Calculated properties

rhombohedral B4C by revPBE → volume 7.5 Å³/atom
AgBiP2Se6 (space group R-3) by optB86b-vdW → volume 25.5 Å³/atom; vs expt.: volume 25.30 Å³/atom (293 K, diffraction)
rocksalt SrTe (space group Fm-3m) by OFR2 → volume 36.3 Å³/atom
wurtz-stannite Cu2CdSiS4 by HSE06+D3 → volume 18.6 Å³/atom; vs expt.: volume 19.24 Å³/atom (diffraction)
NH4Cl phase III by DFT (LDA) → volume 8.5 Å³/atom
L21-Ni2TiAl by MS2 → volume 12.5 Å³/atom
monoclinic TlGaSe2 (space group C2/c) by MS2 → volume 28.1 Å³/atom; vs expt.: volume 28.00 Å³/atom (diffraction)
rutile FeF2 by r2SCAN+rVV10 → volume 11.9 Å³/atom; vs expt.: volume 12.17 Å³/atom (diffraction)